According to GFN1-xTB (tight binding), rhombohedral Ti4C3N (space group R-3m) (+2.4% biaxial strain in the (0001) plane) has a cell volume per atom of 9.9 Å³ per atom.
According to vdW-DF-C09, ZnPbO2 (space group P4mm) has a cell volume per atom of 16.0 Å³ per atom.
According to r2SCAN, orthorhombic Cd5Hg2SeTe6 (space group Imm2) has a cell volume per atom of 34.3 Å³ per atom.
According to EAM (force field), cubic TiWCo4 (space group F-43m) has a cell volume per atom of 12.9 Å³ per atom.
According to PBEsol, Ga4Al2P3As3 (space group P3m1) has a cell volume per atom of 21.5 Å³ per atom.
According to AM05, cubic rubidium lead triiodide (space group Pm-3m) has a cell volume per atom of 50.5 Å³ per atom.
At the PBE level, monoclinic hafnia shows a cell volume per atom of 11.7 Å³ per atom. Experiment gives HfO2 (P21/c) a volume of 11.53 Å³/atom (diffraction).
According to PBE+D3(BJ), hexagonal WReSe4 (space group P-6m2) has a cell volume per atom of 19.6 Å³ per atom.
At the PET-MAD-S 1.6 (machine-learned potential) level, wurtzite gallium(III) phosphide shows a cell volume per atom of 20.2 Å³ per atom. When GaP (F-43m) is measured, the volume is 20.24 Å³/atom (diffraction).
According to r2SCAN, tetragonal zirconium diselenide (ZrSe2) (space group P42/nmc) has a cell volume per atom of 24.1 Å³ per atom.
At the PBE+D3(BJ) level, 1T-titanium diselenide (space group P-3m1) shows a cell volume per atom of 20.5 Å³ per atom. In the lab, it shows a volume of 21.80 Å³/atom (diffraction).
At the PBE level, monoclinic Zr3TiO6Te2 (space group Pm) (-0.8% biaxial strain in the (010) plane) shows a cell volume per atom of 17.0 Å³ per atom.
At the SevenNet-l3i5 (machine-learned potential) level, orthorhombic MgYLuGe2 (space group Cmmm) shows a cell volume per atom of 21.9 Å³ per atom.
At the SevenNet-0 (machine-learned potential) level, hexagonal K2ThF6 (space group P-62m) shows a cell volume per atom of 16.5 Å³ per atom.
According to PBEsol, monoclinic Ta5TiC6 (space group C2/m) (+3% biaxial strain in the (001) plane) has a cell volume per atom of 11.2 Å³ per atom.
According to revPBE, WMoN2 (space group P3m1) has a cell volume per atom of 10.3 Å³ per atom.
According to r2SCAN, tetragonal SnWO5 (space group I4mm) (at 15 GPa) has a cell volume per atom of 16.0 Å³ per atom.
At the LDA level, orthorhombic ZrWSi2 (space group Pmmm) (at 9 GPa) shows a cell volume per atom of 14.7 Å³ per atom.
At the vdW-DF-cx level, cubic Li2CuAs (space group Fm-3m) shows a cell volume per atom of 13.5 Å³ per atom.
At the rev-vdW-DF2 level, hexagonal MgSnSeTe (space group P-6m2) shows a cell volume per atom of 35.8 Å³ per atom.
According to r2SCAN+rVV10, Ba2N (space group R-3m) has a cell volume per atom of 34.7 Å³ per atom. When it is measured, the volume is 35.03 Å³/atom (293 K, diffraction).
At the PET-OMAD-S (machine-learned potential) level, Ga4As3Sb (space group R3m) (-0.8% biaxial strain in the (0001) plane) shows a cell volume per atom of 23.8 Å³ per atom.
At the r2SCAN level, half-Heusler ScNiBi (space group F-43m) shows a cell volume per atom of 20.1 Å³ per atom.
At the PBEsol level, monoclinic CuInF4 (space group C2/m) shows a cell volume per atom of 14.1 Å³ per atom.
At the r2SCAN level, YIn2N3 (space group P-3m1) shows a cell volume per atom of 13.3 Å³ per atom.
At the AM05 level, L12 Ni3Ge (space group Pm-3m) (at 8 GPa) shows a cell volume per atom of 10.7 Å³ per atom.
According to PBEsol, orthorhombic TiTa3Mo4 (space group Cmm2) (-0.5% biaxial strain in the (010) plane) has a cell volume per atom of 16.1 Å³ per atom.
At the optB88-vdW level, trigonal BAl3P2As2 (space group P3m1) shows a cell volume per atom of 19.9 Å³ per atom.
At the PBE level, tetragonal Fe2Pt3Pd3 (space group P4mm) shows a cell volume per atom of 14.8 Å³ per atom.
According to PBE+U, Sr3Ti4Cr2O15 (space group C2) has a cell volume per atom of 12.5 Å³ per atom.
According to PBE, trigonal LaCeCu2Sn2 (space group P-3m1) (+3% biaxial strain in the (11-20) plane) has a cell volume per atom of 25.4 Å³ per atom.
According to PBEsol, orthorhombic BaCa2Sb2 (space group Cmc21) has a cell volume per atom of 35.1 Å³ per atom.